Calculated properties

LDA (VWN) run on AlP (aluminum phosphide) in P63/mmc, P = 2 GPa, initial space group P63/mmc (remark: doubtful) finished: density of states within about 0.2 eV of the Fermi level = 0.079 states/eV per atom
PBEsol run on ordered Mg0.5Hg0.5Te in R3m finished: formation energy = -0.46 eV per atom
PBEsol run on Si6CGe5 in P3m1, (0001) biaxial strain, ε = +3% finished: strain normal to the (0001) plane = -1.203 %
PBEsol run on TlAlSe2 in I4/mcm, (100) biaxial strain, ε = +1.5% finished: energy relative to the unstrained cell = 2.668 meV/atom, mean in-plane stress, positive in tension = 1.095 GPa
PBEsol run on MgCdZn2O4 in P3m1 finished: mean electron effective mass = 0.14 electron masses
PW91 run on tetragonal BaNi2As2 finished: calculated band gap = 0.00 eV [experiment: band gap 0 eV (metallic, no gap)]
LDA run on TaMoS3Se in P3m1, (0001) biaxial strain, ε = -0.5% finished: density of states within about 0.2 eV of the Fermi level = 0.417 states/eV per atom
PBE run on beta-cristobalite silica in Fd-3m, under uniaxial strain of -1.2% in the [001] direction finished: volume = 17.3 Å³ per atom [experiment: unstrained SiO2 (Fd-3m): volume 15.04 Å³/atom (diffraction)]
r2SCAN run on Au2In6Sn in P-3m1, (0001) biaxial strain, ε = +2.4% (remark: doubtful) finished: density of states within about 0.4 eV of the Fermi level = 0.328 states/eV per atom, energy relative to the unstrained cell = 9.497 meV/atom
PBE+D3(BJ) run on rock-salt AgCl in Fm-3m, +0.8% biaxial strain in the (111) plane finished: calculated smallest direct gap = 2.972 eV [experiment: unstrained AgCl (Fm-3m): smallest direct gap 5.1 eV (roughly, at an unstated temperature, from the absorption edge)]
r2SCAN run on LaBiAl2O6 in I-42m, at 1.5 gigapascals finished: volume = 10.7 Å³ per atom
bond-order (force field) run on ordered Cd0.5Zn0.5Te in R3m finished: volume = 30.7 Å³ per atom
SevenNet-0 (machine-learned potential) run on WCrO6, sheet, on the lattice of WMoO6 finished: lowest optical phonon at the zone centre (negative if imaginary) = -227.2 cm⁻¹
PW91 run on ordered HgS0.5Te0.5 in R-3m, at 3 gigapascals finished: calculated band gap = 0.00 eV
mBJ run on SnSi9 in Imm2 (remark: doubtful) finished: mean electron effective mass = 0.28 electron masses
PBEsol run on TaCoW2 in F-43m, (001) biaxial strain, ε = +3% (remark: not the ground state) finished: density of states within about 0.2 eV of the Fermi level = 0.795 states/eV per atom, mean Fermi velocity = 2.679 10⁵ m/s, spin polarisation near the Fermi level = 0.89 %, largest spin moment on one atom = 1.251 μB, energy relative to the unstrained cell = 27.62 meV/atom, mean in-plane stress, positive in tension = 10.06 GPa
LDA run on antifluorite dipotassium oxide finished: bulk modulus = 39 GPa
PBEsol run on CaPt2Cd in Fm-3m (remark: doubtful: the cell is unstable against strain in DFT) finished: elastic constant C11 = 73.75 GPa, elastic constant C12 = 134.3 GPa, elastic constant C44 = 62.82 GPa
PBE run on R8 Ge in R-3 finished: density of states within about 0.2 eV of the Fermi level = 0.129 states/eV per atom
PBE run on Cu6InSn in P4/mmm, +1% biaxial strain in the (001) plane, other dimensions held (remark: doubtful) finished: energy relative to the unstrained cell = 1.838 meV/atom
r2SCAN run on Hf2WN3 in Immm, at 12 gigapascals finished: volume = 10.7 Å³ per atom
PBE run on Rb4SnS4 in P-43m, lattice fixed to that of Cs4SnS4 finished: calculated smallest direct gap = 1.743 eV
PBEsol run on TaNb3N4 in R-3m, at 3 GPa finished: change in volume = -0.868 %
PET-OMat-S (machine-learned potential) run on ReRu2Si in Fm-3m finished: volume = 13.9 Å³ per atom
LDA run on MoO3, sheet, +0.75% biaxial strain in its plane finished: electron affinity = 7.06 eV
CHGNet 0.3.0 (machine-learned potential) run on Bi2RuFeO6 in R3, under uniaxial strain of -0.8% in the [0001] direction finished: volume = 13.0 Å³ per atom
r2SCAN run on Ni3Cu3Sn2 in R-3m (remark: doubtful: it includes the strain energy of another functional's geometry) finished: formation energy = -0.01 eV per atom
GLLB-SC run on rutile hafnia, uniaxial [110] strain of +3%, laterally clamped finished: mean electron effective mass = 0.84 electron masses
PBE+D3(BJ) run on ordered AlSe0.5S0.5 in R3m, at 4.5 gigapascals finished: hole mass (harmonic mean over directions) = 0.408 m_e
BLYP run on ordered Ge0.25Si0.75 in P3m1 finished: volume = 22.2 Å³ per atom
r2SCAN run on PtSi in F-43m finished: formation energy = -0.42 eV per atom [experiment: PtSi (Pnma): formation enthalpy -120 kJ/mol (298.15 K)]
PBE run on Sr2ZrO4 in Pbam, +1% biaxial strain in the (010) plane finished: hole mass (harmonic mean over directions) = 1.367 m_e, energy relative to the unstrained cell = 1.564 meV/atom, mean in-plane stress, positive in tension = 1.762 GPa